Computed values

## monoclinic strontium zinc tungstate
Boltzmann equation in r2SCAN results
wave-like tunneling fraction of the lattice thermal conductivity at room temperature from the Boltzmann transport equation with r2SCAN: 19.51 %
ratio of largest to smallest principal lattice thermal conductivity at room temperature from the phonon Boltzmann equation at the r²SCAN level: 1.16
lattice thermal conductivity along the least conductive direction at room temperature (BTE, r2SCAN): 2.44 W/m·K
mean fractional phonon linewidth ⟨Γ/ω⟩ at room temperature from r²SCAN: 3.5 %
average lattice thermal conductivity at room temperature (r2SCAN): 2.63 W/m·K

## monoclinic MoOF$_3$ (molybdenum oxide trifluoride) (space group P2$_1$/c, monoclinic)
HSE results
computed band-gap energy: 3.28 eV

## tetragonal LaOBr (lanthanum oxide bromide) (space group P4/nmm, tetragonal)
rev-vdW-DF2 results
atomic volume: 21.2 A^3/atom
experiment: volume 21.07 Å³/atom (diffraction)

## LiBe4P3 (space group Cmcm)
HSE results
formation energy per atom: -0.47 eV atom⁻¹

## orthorhombic calcium magnesium telluride Ca$_3$MgTe$_4$ (space group Cmmm, orthorhombic)
r2SCAN+rVV10 results
G-modulus: 28 GPa
Young's modulus E: 69 GPa

## monoclinic BaPd$_2$In$_2$ intermetallic (space group P2$_1$/m, monoclinic)
r2SCAN+rVV10, harmonic results
min ω$_{opt}$(Γ) (r2SCAN, < 0 if imaginary): 38 cm⁻¹
highest zone-centre mode frequency from r²SCAN, neglecting LO–TO splitting: 174 cm⁻¹
lowest cell-doubling phonon frequency (r2SCAN, negative if imaginary): 18 cm⁻¹
largest-magnitude imaginary frequency in the r2SCAN phonon spectrum (shown as negative, 0 if none): 0 cm⁻¹
r²SCAN maximum phonon frequency ω$_{max}$: 176 cm⁻¹
mean vibrational frequency from the r²SCAN functional: 102 cm⁻¹

## alpha-zirconium (space group P6$_3$/mmc, hexagonal)
time-dependent r2SCAN results
energy loss at the strongest EEL peak by time-dependent density functional theory: 17.0 eV

## tetragonal calcium palladium silicide CaPd$_4$Si$_2$ (space group P4$_2$/mnm, tetragonal)
r²SCAN results
atomic volume: 16.3 A^3/atom

## orthorhombic BaGe$_2$O$_5$ (barium digermanate) (space group Cmce, orthorhombic)
HSE results
computed band-gap energy: 3.91 eV

## MnFe5Al6 (space group Cmmm)
r²SCAN results
G-modulus: 70 GPa
Young's modulus E: 178 GPa

## tetragonal barium bismuth oxide Ba$_4$Bi$_3$O$_{10}$ (space group I4/mmm, tetragonal)
r²SCAN results
formation energy per atom: -2.08 eV atom⁻¹

## monoclinic magnesium nickel germanide Mg$_2$NiGe (space group P2$_1$/m, monoclinic)
r²SCAN results
volumetric mass density: 4.52 g/cm³
energy relative to competing phases: 112 meV/atom
atomization energy per atom: 3.23 eV atom⁻¹
D(E$_F$): 0.38 per eV per atom

## hexagonal yttrium nickel zinc germanide Y$_3$NiZn$_3$Ge$_2$ (space group P$\bar{6}$2m, hexagonal)
anisotropic Eliashberg theory in PBEsol results
anisotropic Eliashberg T$_c$: 0.0 K

## GdAlO3 perovskite (space group Pnma)
HSE results
computed smallest direct gap: 6.83 eV
computed band gap with SOC: 6.63 eV
experiment: optical gap 7.08 eV (host exciton energy)

## orthorhombic Cu$_2$GeS$_2$Se$_2$Zn (space group Pmn2$_1$, orthorhombic)
r²SCAN results
formation energy per atom: -0.50 eV atom⁻¹

## CuGa3P2Se2 (space group P-4m2)
r²SCAN results
electronic part of the relative permittivity at the r²SCAN level: 9.36

## K4OsO6 (space group R-3c)
r²SCAN results
a-axis lattice thermal conductivity at room temperature (r2SCAN, phonon BTE): 1.02 W/m·K
κ$_{lat}$,b (300 K, BTE, r2SCAN): 1.02 W/m·K
κ$_L$,c(300 K) from DFT (r2SCAN) + phonon BTE: 1.44 W/m·K
r2SCAN BTE mean free path Λ$_{50}$ at 50% thermal conductivity accumulation at room temperature: 10.1 nm
directionally averaged lattice thermal conductivity κ$_l$ at room temperature for a monoisotopic composition (Peierls–Boltzmann equation, r2SCAN): 1.16 W/m·K
four-phonon scattering fraction for heat-carrying modes at room temperature from the Boltzmann transport equation with r2SCAN: 12.8 %

## cubic V$_2$WMo intermetallic (space group Fm$\bar{3}$m, cubic)
r²SCAN results
B$_0$: 248 GPa

## popovite (As$_2$Cu$_5$O$_{10}$)
Meep, on r2SCAN+U with the gap of HSE06 results
wire-grid polarizer extinction ratio at 193 nm: 11.9 dB
193 nm transmittance as a wire-grid polarizer: 49 %

## C40 vanadium disilicide (space group P6$_4$22, hexagonal)
r²SCAN results
remark: the magnetic order is undecided
maximum on-site magnetic moment: 0.18 μ_B
μ$_{0M}$: 0.06 T
modulus of the electron spin polarization P(E$_F$): 16 %
energy change from FM to the most stable non-FM ordering: 1 meV per magnetic atom

## orthorhombic lanthanum indium nitride La$_2$InN (space group Cmcm, orthorhombic)
GGA-PBEsol results
G-modulus: 33 GPa
Young's modulus E: 87 GPa

## Cu3GaS4 (space group I-42m)
r²SCAN results
remark: without scattering by electrons; metallic, and in good metals electrons carry most of the heat; the lattice part leaves out scattering by electrons, so may be too high
electronic heat conductivity λ$_e$ at room temperature by the Wiedemann–Franz–Lorenz law: 26.00 W/m·K
a-axis lattice thermal conductivity at room temperature (r2SCAN, phonon BTE): 21.03 W/m·K
κ$_{lat}$,b (300 K, BTE, r2SCAN): 21.03 W/m·K
κ$_L$,c(300 K) from DFT (r2SCAN) + phonon BTE: 22.44 W/m·K
directionally averaged lattice thermal conductivity κ$_l$ at room temperature for a monoisotopic composition (Peierls–Boltzmann equation, r2SCAN): 21.89 W/m·K
highest principal lattice thermal conductivity (LTC) at room temperature from an r2SCAN phonon BTE calculation: 22.44 W/m·K

## rhombohedral Ca$_2$FP (space group R$\bar{3}$m, rhombohedral)
r²SCAN results
formation energy per atom: -2.22 eV atom⁻¹

## BaSbTe3 (space group P212121)
r2SCAN+rVV10 results
G-modulus: 17 GPa
Young's modulus E: 42 GPa